Calculated properties

BAl2N3 [P3m1], at 9 GPa / GGA-PBEsol / volume 8.7 Å³/atom
YGa2AlN4 [Pm] / PET-OMat-S (machine-learned potential) / volume 13.0 Å³/atom
L12 MnPd3 [Pm-3m] / SevenNet-0 (machine-learned potential) / polycrystalline longitudinal sound velocity 3.718 km s⁻¹ / transverse sound velocity vt of the polycrystalline aggregate 1.902 km s⁻¹ / Debye temperature from elastic constants 255.9 K
Co2AgPd [P-6m2], +0.8% uniaxial strain along [1-100] / EAM (force field) / volume 13.8 Å³/atom
GaAl3S6 [R3] / PET-OMat-S (machine-learned potential) / incompressibility 92 GPa
Pb5Ge3O8 [Cm] / rev-vdW-DF2 / volume 17.7 Å³/atom
Sn2SSe [R-3m] / PET-OMat-S (machine-learned potential) / volume 26.4 Å³/atom
Fe2PtNi [P2/m], +3% uniaxial strain along [010], other dimensions held / WC / electronic DOS in a window of about ±0.2 eV centered on the Fermi energy 0.991 states/eV per atom / spin polarisation of the electronic states near the Fermi level -64.93 % / highest spin moment of any atom 2.902 μ_B
PbSn4S5 [I4/mmm], +1.5% biaxial strain in the (001) plane / GGA-PBEsol / elastic strain energy 5.103 meV/atom / mean biaxial stress (tension positive) 2.237 GPa
Al2TeSe [R3m] / rSCAN (remark: doubtful: it includes the strain energy of another functional's geometry) / ΔEf -0.63 eV per atom
ScInAlN3 [P3m1], -3% uniaxial strain along [1-100] / HSE / calculated band gap 2.79 eV
AuPO2 [R-3m] / GGA-PBE (remark: doubtful) / electronic DOS in a window of about ±0.2 eV centered on the Fermi energy 0.077 states/eV per atom
Bi2FeAlO6 [Fm-3m] / GGA-PBE / volume 11.0 Å³/atom
ZrGeO4 [P-4m2] / MACE-MPA-0+D3(BJ) (machine-learned potential) (remark: without LO-TO splitting) / highest phonon wavenumber at q = 0 (without LO–TO splitting) 683 cm-1; vs experiment: ZrGeO4 (I41/a): highest zone-centre phonon 802 cm⁻¹ (powder, Raman spectroscopy)
MgAuGa [P-62m], -2% biaxial strain in the (11-20) plane / LDA / calculated band gap 0.00 eV
Zr3NbO8 [R-3m] / GGA-PBEsol (remark: doubtful) / electronic DOS in a window of about ±0.4 eV centered on the Fermi energy 0.319 states/eV per atom
LaTaO4 [I-4m2], +1% uniaxial strain along [110] / rSCAN / calculated band gap 2.80 eV
half-Heusler TaFeSb [F-43m] / SevenNet-l3i5 (machine-learned potential) / lowest optical phonon frequency at Γ (imaginary shown as negative) 125.7 cm-1
Cs2In2Br3F3 [R3m], +3.6% biaxial strain in the (0001) plane / LDA / a-axis length 7.471 Å / c 16.80 Å / volumetric mass density 4.859 g/cc / average nearest-neighbor distance 2.542 Å / distance from indium to the closest atom in its first coordination shell 2.069 Å / maximum first-shell In–neighbour separation r_max 2.701 Å
HfSnO4 [P21/m] / GGA-PBEsol (remark: doubtful) / directional harmonic mean hole mass ⟨1/mh*⟩⁻¹ 4.121 m_0
Y4GaN5 [R-3m] / MACE-MPA-0 (machine-learned potential) / Voigt–Reuss–Hill shear modulus 65.87 GPa / isotropic Young's modulus in the Voigt–Reuss–Hill (VRH) scheme 173.1 GPa / elastic constant C11 268.0 GPa / elastic constant C12 114.2 GPa / elastic constant C13 81.56 GPa / elastic constant C33 302.1 GPa
ZrSiSe [P4/nmm] / GGA-PBE / elastic constant C44 75.40 GPa / ν_VRH 0.210 / polycrystalline longitudinal sound velocity 5.020 km s⁻¹ / transverse sound velocity vt of the polycrystalline aggregate 3.042 km s⁻¹ / Debye temperature from elastic constants 376.0 K
K2PtH6 [Fm-3m] / GGA-PBE (remark: without LO-TO splitting) / highest phonon wavenumber at q = 0 (without LO–TO splitting) 2082 cm-1
Ba2ZrTiO6 [P4/mmm] / GGA-PBEsol / volumetric mass density 6.213 g/cc / average nearest-neighbor distance 2.169 Å / a-axis length 4.096 Å / c 8.121 Å / mean Ba-site bond distance (CN = 12) 2.888 Å